Computed values

According to r²SCAN+rVV10, a Mn-on-vanadium substitution in orthorhombic V₂O₅ (#59) (x_Mn = 6.25%) has a calculated largest energy gap near the Fermi level of 0.791 eV and a calculated energy gap between occupied and unoccupied states of 0.790 eV. Measurements on undoped V2O5 (Pmmn) find a band gap of 2.2 eV.
At the r²SCAN+rVV10 level, a sheet of MoTe2 (P-6m2) (1 layer) shows an EA of 3.90 eV. As measured, MoTe2 (P63/mmc) has an electron affinity of 4.14 eV (film, 5.6 nm, UPS valence edge combined with the Tauc gap).
According to DFT-r2SCAN, the NbRhAu (110) surface (#107) (11.9-Å-thick slab) has a mean NN distance of 2.612 Å, a slab thickness between the outermost nuclei of 9.835 Å and a minimum atomic pair distance r_min of 2.486 Å.
According to DFT-HSE06, Ge₂SbAsF₁₀ (#1) has a calculated band-gap energy of 5.46 eV.
At the r²SCAN+SOC level, an Au-on-Cu substitution in YCu₂Zn₃ (#191) (1 out of 12) shows a DOS near EF (about ±0.4 eV) of 0.433 states/eV per atom.
At the optPBE-vdW level, the (11-20) surface of InAl3P3Sb (R3m) (8.1 Å film) shows an ionization potential of 5.35 eV.
At the HISS level, the MgCd₃STe₃ (112̄0) surface (#160) (8.9-Å-thick slab) shows a calculated band-gap energy of 2.77 eV.
According to rVV10, Si₄Se₃S (#5) has a formation energy of -0.26 eV per atom.